{"compound": "trigonal W-Mo-Ni-Al compound WMoNi3Al7", "space_group": "P312", "method": "DFT-PBE", "DOS near E_F (about ±0.4 eV) [states/eV per atom]": 0.595}
{"compound": "tetragonal lithium chloride (LiCl)", "space_group": "I4/mmm", "method": "r2SCAN+D4", "atomic volume [Å3/atom]": 19.9, "experiment": "LiCl (Fm-3m): volume = 17.00 Å³/atom (diffraction)"}
{"compound": "NbAlAs2", "space_group": "P3m1", "system": "at 12 GPa", "method": "DFT-PBE", "computed energy band gap [eV]": 0.00}
{"compound": "La2TiCoO6", "space_group": "Fm-3m", "method": "TPSS", "DOS near E_F (about ±0.2 eV) [states/eV per atom]": 0.511, "spin polarisation in the vicinity of the Fermi level [%]": -78.85, "largest local spin magnetic moment μ_spin [μ_B]": 2.570, "experiment": "La2TiCoO6 (P21/c): ordered moment = 2.88 μB (for Co, 1.5 K, neutron powder diffraction)"}
{"compound": "rhombohedral CoBi2SnO6 (cobalt bismuth tin oxide)", "space_group": "R3", "method": "DFT (r2SCAN)", "magnetization M [μB/atom]": 0.30}
{"compound": "tetragonal Ru-Pt-Ni-Al compound Ru4Pt2NiAl7", "space_group": "P4mm", "system": "under an applied pressure of 8 GPa", "method": "DFT (r2SCAN)", "DOS near E_F (about ±0.4 eV) [states/eV per atom]": 0.400}
{"compound": "orthorhombic KBaVO3 (potassium barium vanadium oxide)", "space_group": "Cmce", "method": "DFT (r2SCAN)", "largest local spin magnetic moment μ_spin [μ_B]": 1.690}
{"compound": "LiGaSe2", "space_group": "Pmn21", "method": "DFT-PBE", "atomic volume [Å3/atom]": 24.5, "experiment": "LiGaSe2 (Pna21): volume = 22.98 Å³/atom (diffraction)"}
{"compound": "cubic In4As3N", "space_group": "P-43m", "method": "DFT-PBE", "atomic volume [Å3/atom]": 25.5}
{"compound": "orthorhombic Mg2Zn3SeTe4", "space_group": "Imm2", "method": "DFT (LDA)", "effective mass of electrons [m_e]": 0.12}
{"compound": "orthorhombic TiNbO4 (titanium niobium oxide)", "space_group": "Cmmm", "system": "(001) biaxial strain, ε = +1%", "method": "DFT-PBEsol", "DOS near E_F (about ±0.2 eV) [states/eV per atom]": 0.531, "elastic strain energy [meV per atom]": 2.365, "average of the two in-plane principal stresses (tension taken as positive) [GPa]": 3.644}
{"compound": "trigonal Hf2ZrSSe5", "space_group": "P3m1", "system": "(0001) biaxial strain, ε = +0.8%", "method": "MACE-MPA-0+D3(BJ) (machine-learned potential)", "softest optical mode frequency at q = 0 (negative if unstable) [cm^-1]": 17.29}
{"compound": "rhombohedral InAlO3 (indium aluminum oxide)", "space_group": "R3", "method": "DFT-PBE", "remark": "doubtful: it includes the strain energy of another functional's geometry", "formation energy [eV atom⁻¹]": -2.13}
{"compound": "δ-gallium selenide", "space_group": "P6_3mc", "method": "vdW-DF-C09", "atomic volume [Å3/atom]": 24.4, "experiment": "volume = 24.41 Å³/atom (diffraction)"}
{"compound": "monoclinic MnZn2Te3 (manganese zinc telluride)", "space_group": "Cm", "system": "uniaxial ε_[100] = +1.6%, ε_⊥ = 0", "method": "PET-OMat-S (machine-learned potential)", "elastic strain energy [meV per atom]": 1.600, "uniaxial stress σ (positive in tension) [GPa]": 1.048}
{"compound": "rhombohedral NaLiTa2O6 (sodium lithium tantalum oxide)", "space_group": "R32", "method": "DFT-PBEsol", "harmonic mean of the directional hole effective masses [m_e]": 2.442, "isotropic shear modulus μ (Hill approximation) [GPa]": 84.31, "E_Hill [GPa]": 212.4, "single-crystal elastic constant C11 [GPa]": 275.1, "single-crystal elastic constant C12 [GPa]": 60.41}
{"compound": "tetragonal Fe3C2 (iron carbide)", "space_group": "I4/mmm", "method": "DFT-PBE", "DOS near E_F (about ±0.2 eV) [states/eV per atom]": 0.969, "spin polarisation in the vicinity of the Fermi level [%]": -43.46, "largest local spin magnetic moment μ_spin [μ_B]": 2.122}
{"compound": "cubic In4AsN3", "space_group": "P-43m", "system": "+1.5% strain applied along the [111] axis", "method": "r2SCANh", "remark": "doubtful: the k-mesh, or the interpolation on it, may be too coarse", "computed energy band gap [eV]": 0.25}
{"compound": "Hf5CN4", "space_group": "I4/mmm", "system": "-3% uniaxial strain along [110]", "method": "DFT-PBE", "length of lattice vector a [angstrom]": 3.178, "length of lattice vector c [angstrom]": 22.98, "volumetric mass density [g/cm3]": 13.76, "mean distance to the closest neighbouring atom [angstrom]": 2.208, "shortest N–X distance (X in the first shell) [angstrom]": 2.208, "maximum distance from N to its first-shell neighbors [angstrom]": 2.327}
{"compound": "PbZnTe2", "space_group": "I4/mcm", "system": "at 2 GPa", "method": "r2SCAN+SOC", "computed energy band gap [eV]": 0.00}
{"compound": "trigonal Ga3PAs2", "space_group": "P3m1", "system": "using the Al3PAs2 cell parameters", "method": "GFN1-xTB (tight binding)", "isotropic shear modulus μ (Hill approximation) [GPa]": 35.73, "E_Hill [GPa]": 95.11, "single-crystal elastic constant C11 [GPa]": 149.5, "single-crystal elastic constant C12 [GPa]": 70.03, "single-crystal elastic constant C13 [GPa]": 61.64, "single-crystal elastic constant C33 [GPa]": 158.0}
{"compound": "NbW2Si6", "space_group": "C2/m", "method": "DFT (LDA)", "computed energy band gap [eV]": 0.00}
{"compound": "hexagonal Ti3V2Ge3 (titanium vanadium germanide)", "space_group": "P6_3/mcm", "method": "MACE-MPA-0 (machine-learned potential)", "remark": "without LO-TO splitting", "highest-frequency Γ mode without LO–TO splitting [cm^-1]": 280}
{"compound": "trigonal Ge2Sn", "space_group": "P3m1", "system": "(0001) biaxial strain, ε = -1.5%", "method": "DFT-PBE", "DOS near E_F (about ±0.4 eV) [states/eV per atom]": 0.157, "average of the two in-plane principal stresses (tension taken as positive) [GPa]": -1.663}